Calculated properties

Calculations on cubic SnSiO4 (F-43m, cubic) (under an applied pressure of 1 GPa) with RPBE (remark: doubtful) yield a harmonic mean of the directional hole effective masses of 2.574 m₀.
Calculations on Pb4SSe2Te (Cm) with PBE (remark: doubtful: it includes the strain energy of another functional's geometry) yield a formation energy per atom of -0.49 eV per atom.
In the lab, InAs (F-43m) shows a highest zone-centre phonon of 217.3 cm⁻¹ (zinc blende, 300 K, Raman). Calculations on zinc-blende InAs (F-43m) with SevenNet-l3i5 (machine-learned potential) (remark: without LO-TO splitting) yield a highest phonon wavenumber at q = 0 (without LO–TO splitting) of 197 cm-1.
Calculations on trigonal Na3ClI2 (P-3m1, trigonal) (-1.5% (0001) biaxial strain) with LDA yield an E(ε) − E(0) of 1.481 meV/atom and a mean biaxial stress (tension positive) of -0.594 GPa.
With r²SCAN, we obtain for Rb2HI (P4/mmm) (at 1 GPa) a theoretical bandgap of 3.36 eV.
Calculations on hexagonal LaZn5 intermetallic (P6/mmm, hexagonal) with PBEsol yield a density of states within about 0.2 eV of the Fermi energy of 0.386 states/eV per atom.
Calculations on monoclinic calcium cadmium zinc oxide CaCdZn4O6 (Cm, monoclinic) with PBE yield an atomic volume of 13.9 Å3/atom.
When unstrained ZrO2 (tetragonal, P42/nmc) is measured, the band gap is 5.8 eV. Calculations on ZrO2 (P42/nmc) (-1.5% biaxial strain in the (001) plane) with GW (G0W0@PBE) yield a theoretical bandgap of 5.67 eV.
With PET-MAD-S 1.6 (machine-learned potential), we obtain for orthorhombic Nb4CP3 (Pmmm, orthorhombic) (under an applied pressure of 10 GPa) an atomic volume of 14.4 Å3/atom.
With LDA, we obtain for hexagonal iridium silicide Ir2Si (P63/mmc, hexagonal) (under an applied pressure of 20 GPa) an atomic volume of 12.6 Å3/atom.
With WC, we obtain for Si5GeP8 (Cc) (remark: doubtful: it includes the strain energy of another functional's geometry) a formation energy per atom of 0.02 eV per atom.
With PBE, we obtain for trigonal gallium aluminum nitride GaAlN2 (P3m1, trigonal) (-2% (0001) biaxial strain) an atomic volume of 10.9 Å3/atom.
Calculations on trigonal CoPdCu intermetallic (P-3m1, trigonal) with PBE yield a magnetic moment of 0.62 μ_B/atom.
With PBE, we obtain for orthorhombic tantalum cobalt boride TaCoB (Pmmn, orthorhombic) an atomic volume of 10.9 Å3/atom.
Calculations on YGaO3 (R-3) (R-3 order with 43% unlike pairs) with r²SCAN yield a formation energy per atom of -2.79 eV per atom.
Calculations on hexagonal MoWRu4Co2 intermetallic (P-6m2, hexagonal) (-2% (0001) biaxial strain) with PBE yield an out-of-plane strain ε_⊥ for the (0001) orientation of 1.378 %.